First-principles data

compound, symmetry, case, functional, theoretical bandgap energy [eV], observed
α-iron, -, ε_biax = +1.5% in the (111) plane, WC, 0.00, "unstrained Fe (Im-3m): band gap = 0 eV (a metal, no gap)"
La2Ag4ZnPb, R-3m, -, LDA, 0.00, -